DFT results

When intermetallic Ni6AgAu (space group P4/mmm) (ferromagnetic order) is calculated with HSE06 (remark: doubtful: the cell isn't fully relaxed), the cell volume per atom is 13.3 Å3/atom.
When the tantalum tungsten molybdenum nitride Ta2WMoN4 (space group P3m1) (under an applied pressure of 4 GPa) is calculated with PET-OMAD-S (machine-learned potential), the cell volume per atom is 10.2 Å3/atom.
When stannite CCdTS (+0.5% [110] uniaxial strain) is calculated with r²SCAN, the cell volume per atom is 21.2 Å3/atom.
We ran PET-OMAD-S+D3(BJ) (machine-learned potential) on As4Te5 (space group P21/m) (at 1.5 GPa) and found that its cell volume per atom is 25.7 Å3/atom.
We ran EAM (force field) on intermetallic Co3Cu3Al2 (space group Amm2) ((001)-plane biaxial strain: -0.75%) and found that its cell volume per atom is 12.6 Å3/atom.
When the nickel indium arsenide Ni5InAs (space group P4/mmm) is calculated with PBEsol, the cell volume per atom is 12.7 Å3/atom.
We ran rev-vdW-DF2 on Bi2SnGeSb2Te8 (space group Pm) and found that its cell volume per atom is 32.6 Å3/atom.
We ran rSCAN on face-centered cubic ruthenium metal and found that its cell volume per atom is 13.6 Å3/atom. Measurements on Ru (P63/mmc) find a volume of 13.55 Å³/atom (diffraction).